PtS3Se3Sn2 [No. 8], freestanding sheet, thickness 1 layer / HSE06@PBE / theoretical band gap: 1.7 eV
Bi2SSb2Se3Te2 [No. 8] / HSE06 / theoretical band gap: 0.4 eV
body-centered cubic K(001) surface, 15.6 Å thick film / LDA / theoretical band gap: 0.0 eV [measured: bulk K (Im-3m): band gap = 0 eV (a metal, no gap)]
C4MoTaTi2 [No. 8] / PBEsol / theoretical band gap: 0.0 eV
Hf2VRh [P4/mmm], (110) surface, 4.5 Å film / r2SCAN / theoretical band gap: 0.0 eV
CuI-V / r2SCAN+D3(BJ) / theoretical band gap: 2.1 eV [measured: CuI (F-43m): band gap = 3.0 eV]
γ-NOTa(001) surface, 6.4 Å thick film / PBEsol / theoretical band gap: 1.9 eV [measured: bulk NOTa (C2/m): band gap = 2.03 eV (powder, optical)]
Co3Ga12Ir [No. 38] / revPBE / theoretical band gap: 0.0 eV
BiSbTe3 [No. 12], freestanding sheet, 2-layer / PBE+D3(BJ) / theoretical band gap: 0.4 eV
HfO4Zr(010) surface [No. 14], 9.8 Å thick film / PBE0@PBE / theoretical band gap: 6.7 eV
GaAl2N3 [Cm] / PBEsol / theoretical band gap: 3.3 eV [measured: GaAl2N3 (alloy, P63mc): band gap = 4.87 eV (film, optical transmittance and reflectance)]
Y2CH2 [No. 164] / revPBE / theoretical band gap: 0.0 eV